Benchmark for alacránite (As8S9)

### Volume
| source | value | notes |
|---|---|---|
| HSE06+D3 | 23.34 Å³/atom | calculated |
| expt. | 24.85 Å³/atom | diffraction |
| expt. | 25.21 Å³/atom | diffraction |

### Density
| source | value | notes |
|---|---|---|
| HSE06+D3 | 3.72 g/cm³ | calculated |
| expt. | 3.43 g/cm³ | alacranite, directly measured |